compound & space group & case & functional & remark & result & expt. \\
\hline
FeRh6In3 & P21/m & - & DFT-r2SCAN & - & E_form -0.28 eV atom⁻¹ & - \\
CoRu5Al6 & Cmmm & - & DFT-r2SCAN & - & bulk modulus K 205 GPa & - \\
Ca3ZnAl4O10 & Pca21 & - & DFT-r2SCAN & - & G-modulus 60 GPa; tensile modulus 151 GPa & - \\
chalcopyrite silver gallium disulfide & - & - & DFT-r2SCAN & - & volume 21.5 Å^3/atom & volume = 21.30 Å³/atom (diffraction) \\
Ni15Ti4O24 & Cm & - & DFT-r2SCAN & - & E_form -1.69 eV atom⁻¹ & - \\
Sc5CuIn3 & P63/mcm & (11-20) facet & r2SCAN+rVV10 & - & work function φ 4.01 eV & - \\
ErFe5Al7 & Imm2 & (001) facet & BEEF-vdW, on RPBE's structures & - & energy of adsorption Ead of hydrogen at the BEEF-vdW level -0.55 eV; energy of adsorption Ead of sulfur at the BEEF-vdW level -2.34 eV; E_ads(H) − E_ads(S) (BEEF-vdW) 1.79 eV & - \\
CaHf15O31 & P1 & - & DFT-HSE06 & - & calculated SOC-corrected band gap 4.90 eV & - \\
PbIn4Te7 & Pmn21 & - & DFT-r2SCAN & - & mass density 5.47 g cm⁻³; decomposition energy ΔEd (compound minus competing phases) 18 meV per atom; cohesive energy Ec 2.81 eV atom⁻¹ & - \\
Lu2UO6 & Immm & - & r2SCAN, harmonic & - & minimum optical phonon frequency at q = 0 (r2SCAN, imaginary given as negative) 102 cm^-1; highest q = 0 phonon frequency from the analytic part of the r2SCAN dynamical matrix 657 cm^-1; DFT (r2SCAN) frequency of the lowest-lying period-doubling lattice mode (imaginary taken as negative) 70 cm^-1; r2SCAN most negative phonon frequency (0 if no imaginary modes) 0 cm^-1; ω_max (r2SCAN) 676 cm^-1; r²SCAN mean phonon frequency 328 cm^-1 & - \\
rhombohedral BiAlO3 & R3c & start: r²SCAN, carriers: electrons & G₀W₀@r2SCAN, with spin-orbit coupling where it matters, averaged at 300 K & - & average electron effective mass (G0W0) 0.48 m_0 & - \\
Ac3AlS6 & Cmc21 & (221) surface & r2SCAN+rVV10 & - & γ_surf 0.69 J/m^2 & - \\
CaAc2S4 & I-42d & - & DFT-r2SCAN & - & calculated VBM–CBM gap 2.78 eV & - \\
PdSe2 & C2/c & - & DFT-r2SCAN & - & mass density 6.96 g cm⁻³; decomposition energy ΔEd (compound minus competing phases) -36 meV per atom; cohesive energy Ec 3.37 eV atom⁻¹ & PdSe2 (distorted pyrite-type orthorhombic, Pbca): density = 6.77 g/cm³ \\
In2SnO5 & Pnma & - & DFT-r2SCAN & - & mass density 7.07 g cm⁻³; decomposition energy ΔEd (compound minus competing phases) 77 meV per atom; cohesive energy Ec 4.56 eV atom⁻¹ & - \\
NaNi(SO4)F & C2/c & - & r2SCAN+U & - & total magnetic moment per atom 0.00 μ_B/atom & - \\
EuNiSi3 & I4mm & - & DFT-r2SCAN & - & E_form -0.58 eV atom⁻¹ & - \\
La2Bi & I4/mmm & - & DFT-r2SCAN & - & G-modulus 27 GPa; tensile modulus 69 GPa & - \\
CaFe2B6 & Immm & no spin & DFT-r2SCAN & - & calculated VBM–CBM gap 0.00 eV & - \\
Ti7Bi & Cmmm & - & r2SCAN+rVV10 & - & total magnetic moment per atom 0.00 μ_B/atom & - \\
Tl2Ge2Se5 & C2/c & - & r2SCAN+rVV10 & - & E_form -0.40 eV atom⁻¹ & - \\
Ta3Sn & Pm-3n & - & r2SCAN+rVV10 & - & total magnetic moment per atom 0.00 μ_B/atom & - \\
NbCoSi & Pnma & (012) facet, no spin & DFT-r2SCAN & - & γ_surf 2.92 J/m^2 & - \\
Dy2AgO4 & Cmce & - & DFT-HSE06 & 4f levels left out & calculated VBM–CBM gap 1.32 eV & - \\
In2BiSe & P-3m1 & neutral vacant Se site & r2SCAN+rVV10 & - & vacancy-induced change in total magnetic moment 0.00 μB & - \\
Ba3Ru2IrO9 & R-3m & - & DFT-r2SCAN & - & total magnetic moment per atom 0.00 μ_B/atom & - \\
titanous fluoride (TiF3) & C2/c & - & r2SCAN+U & - & total magnetic moment per atom 0.25 μ_B/atom & - \\
FeCo6Ga3 & P21/m & - & DFT-r2SCAN & - & mass density 8.87 g cm⁻³; decomposition energy ΔEd (compound minus competing phases) 28 meV per atom; cohesive energy Ec 4.30 eV atom⁻¹; electronic DOS g(EF) 0.27 per eV per atom & - \\
K2Nb3Se6 & Amm2 & - & r2SCAN+rVV10 & - & E_form -1.21 eV atom⁻¹ & - \\
Ti8W2Os & C2/m & no spin & DFT-r2SCAN & - & mass density 8.77 g cm⁻³; cohesive energy Ec 5.74 eV atom⁻¹; electronic DOS g(EF) 1.143 per eV per atom & - \\
Cs2RbSbCl6 & Fm-3m & (110) facet & HSE06, as a correction to r2SCAN+rVV10 & the crystal distorts in a learned potential & HSE06 ionisation potential (IP) 5.95 eV; electron affinity χ calculated with HSE06 1.79 eV & - \\
Pb2O3 & P21/c & - & HSE06 with spin-orbit coupling & - & calculated VBM–CBM gap 1.97 eV & - \\